According to r2SCAN, titanium iron boride (TiFe5B2) (Immm) (lattice parameters set to HfFe5B2 values) (remark: doubtful) has a density of states within about 0.2 eV of the Fermi level of 0.365 states/eV per atom, a spin polarisation near the Fermi level of 2.34 % and a largest spin moment on one atom of 2.480 μB.

According to r2SCAN+SOC, Sc5IrGa2 intermetallic (I4/mmm) (lattice parameters set to Ti5IrGa2 values) has a density of states within about 0.2 eV of the Fermi level of 0.759 states/eV per atom.

According to rSCAN, ordered Nb0.75Ta0.25Mo (P4/mmm) has a density of states within about 0.2 eV of the Fermi level of 0.624 states/eV per atom.

According to SOGGA, TiPdAu (I4mm) (-2% uniaxial strain along [110]) has a density of states within about 0.2 eV of the Fermi level of 0.499 states/eV per atom, a mean Fermi velocity of 3.733 10⁵ m/s, an energy relative to the unstrained cell of 5.743 meV/atom and a uniaxial stress, positive in tension of -5.754 GPa.

According to PBEsol, manganese tetraboride (Immm) has a density of states within about 0.2 eV of the Fermi level of 0.157 states/eV per atom, a spin polarisation near the Fermi level of -11.81 % and a largest spin moment on one atom of 0.552 μB.

At the PBEsol level, Ni4Cu3Zn (I4/mmm) (-0.8% biaxial strain in the (100) plane) (remark: doubtful: the average over energy may be far from the value at the Fermi level itself, and can even change the other way) shows a density of states within about 0.2 eV of the Fermi level of 1.179 states/eV per atom.

According to LDA, MAX-phase CGaTi2 ((11-20)-plane biaxial strain: +3%) has a density of states within about 0.2 eV of the Fermi level of 0.365 states/eV per atom.

At the optB88-vdW level, C4SiV2Zr (P3m1) (lattice parameters set to ZrMo2SiC4 values) shows a density of states within about 0.2 eV of the Fermi level of 0.622 states/eV per atom, a spin polarisation near the Fermi level of 38.21 % and a largest spin moment on one atom of 0.691 μB.

According to r2SCAN, W5Co intermetallic (Cmmm) (-2.25% [100] uniaxial strain, lateral dimensions fixed) has a density of states within about 0.2 eV of the Fermi level of 0.516 states/eV per atom, a spin polarisation near the Fermi level of 6.08 % and a largest spin moment on one atom of 1.740 μB.

At the SCAN+rVV10 level, nickel silver fluoride (NiAgF4) (Cmmm) (remark: doubtful: the cells may be in different spin or electronic states, so their differences needn't come from the stated change) shows a density of states within about 0.2 eV of the Fermi level of 0.248 states/eV per atom.

At the WC level, trichromium silicide (Pm-3n) ((001)-plane biaxial strain: +1%) shows a density of states within about 0.2 eV of the Fermi level of 0.695 states/eV per atom.

At the PBEsol level, Fe2Pt3Ni2 intermetallic (R3m) shows a density of states within about 0.2 eV of the Fermi level of 1.153 states/eV per atom, a spin polarisation near the Fermi level of -53.01 % and a largest spin moment on one atom of 2.797 μB.

At the r2SCAN level, Mo8Co intermetallic (I4/mmm) (remark: doubtful: two programs disagree under PBEsol) shows a density of states within about 0.2 eV of the Fermi level of 0.703 states/eV per atom and a largest spin moment on one atom of 1.964 μB.

According to r2SCAN, V3W2Al intermetallic (P4/mmm) has a density of states within about 0.2 eV of the Fermi level of 0.708 states/eV per atom, a shear modulus (Hill average) of 83.41 GPa, a Young's modulus (Hill average) of 221.1 GPa, an elastic constant C11 of 354.2 GPa, an elastic constant C12 of 160.7 GPa and an elastic constant C13 of 135.7 GPa.

At the r2SCAN+rVV10 level, PtCo5 intermetallic (P-62m) shows a density of states within about 0.2 eV of the Fermi level of 0.756 states/eV per atom, a spin polarisation near the Fermi level of -64.13 %, a largest spin moment on one atom of 1.940 μB and an orbital moment of the most magnetic element of 0.085 μB.

According to HSE06, Ag3Dy3GeSi2 (P-62m) has a density of states within about 0.2 eV of the Fermi level of 0.107 states/eV per atom, a spin polarisation near the Fermi level of 5.44 % and a largest spin moment on one atom of 5.048 μB.

According to PBEsol, CN3Ti2Zr2 (R-3m) (lattice parameters set to Hf2Zr2CN3 values) has a density of states within about 0.2 eV of the Fermi level of 0.377 states/eV per atom.

According to rev-vdW-DF2+SOC, manganese iron sulfide (MnFeS2) (P-4m2) ((001)-plane biaxial strain: -1%) (remark: not the ground state; doubtful: the run may have ended in a false, metastable or unconverged electronic or spin state) has a density of states within about 0.2 eV of the Fermi level of 1.162 states/eV per atom, a largest spin moment on one atom of 1.024 μB and a largest orbital moment on one atom, in size of 0.021 μB.

At the rev-vdW-DF2 level, S3SeVW (R3m) (lattice parameters set to NbWS3Se values) shows a density of states within about 0.2 eV of the Fermi level of 0.295 states/eV per atom, a spin polarisation near the Fermi level of -51.37 % and a largest spin moment on one atom of 0.750 μB.

According to r2SCAN, titanium niobium vanadium silicide (Ti2NbVSi4) (Pmmm) ((010)-plane biaxial strain: -4.5%) has a density of states within about 0.2 eV of the Fermi level of 0.407 states/eV per atom, an energy relative to the unstrained cell of 77.23 meV/atom and a mean in-plane stress, positive in tension of -20.85 GPa.

According to r2SCAN, YAu2GaAl (P4/nmm) (+0.8% biaxial strain in the (001) plane) has a density of states within about 0.2 eV of the Fermi level of 0.433 states/eV per atom and a mean in-plane stress, positive in tension of 0.842 GPa.

At the LAK level, bismuth dioxide (I41/amd) shows a density of states within about 0.2 eV of the Fermi level of 0.236 states/eV per atom.

At the HSE06 level, Ge2TeSe6 (C2/m) (+1.6% biaxial strain in the (010) plane) shows a density of states within about 0.2 eV of the Fermi level of 0.065 states/eV per atom.

At the mBEEF level, TbPtC2 (Amm2) (-2% uniaxial strain along [100]) shows a density of states within about 0.2 eV of the Fermi level of 0.774 states/eV per atom, a mean Fermi velocity of 1.356 10⁵ m/s, a spin polarisation near the Fermi level of -77.93 % and a largest spin moment on one atom of 5.617 μB.

According to r2SCAN, iron oxide (Fe6O) (P-31m) has a density of states within about 0.2 eV of the Fermi level of 0.680 states/eV per atom, a spin polarisation near the Fermi level of -72.19 % and a largest spin moment on one atom of 2.931 μB.

At the rMGGAC level, MgY2Ni4Si3 (P-4m2) (+1.5% biaxial strain in the (110) plane, other dimensions held) (remark: doubtful: the run may have ended in a false, metastable or unconverged electronic or spin state) shows a density of states within about 0.2 eV of the Fermi level of 0.642 states/eV per atom.

At the r2SCAN+rVV10 level, iron aluminum tin carbide (Fe6AlSnC2) (Fm-3m) shows a density of states within about 0.2 eV of the Fermi level of 0.701 states/eV per atom, a spin polarisation near the Fermi level of -44.92 % and a largest spin moment on one atom of 2.057 μB.

According to r2SCAN, IrNi6Cu (P4/mmm) has a density of states within about 0.2 eV of the Fermi level of 0.881 states/eV per atom, a spin polarisation near the Fermi level of -56.24 % and a largest spin moment on one atom of 0.858 μB.

According to PBEsol, D019 Fe3Ga (parallel spin alignment) has a density of states within about 0.2 eV of the Fermi level of 0.782 states/eV per atom, a spin polarisation near the Fermi level of 8.08 % and a largest spin moment on one atom of 2.132 μB. Measurements on Fe3Ga (Fm-3m) find an ordered moment of 2.5 μB (for Fe).

At the PBEsol level, FeCo2Ni intermetallic (I-4m2) ((001)-plane biaxial strain: +1.6%) shows a density of states within about 0.2 eV of the Fermi level of 0.819 states/eV per atom, a mean Fermi velocity of 3.272 10⁵ m/s, a spin polarisation near the Fermi level of -55.98 %, a largest spin moment on one atom of 2.570 μB, a magnetocrystalline anisotropy (positive for an easy axis) of 0.014 meV/atom and a magnetocrystalline anisotropy per volume (positive for an easy axis) of 0.211 MJ/m³.

At the HSE06 level, magnesium beryllium zinc telluride (Mg2Be2ZnTe5) (R3m) (pressure: 1 GPa) shows a density of states within about 0.2 eV of the Fermi level of 0.143 states/eV per atom.

At the LDA level, tantalum titanium tungsten carbide (Ta3TiW2C3) (P3m1) shows a density of states within about 0.2 eV of the Fermi level of 0.492 states/eV per atom.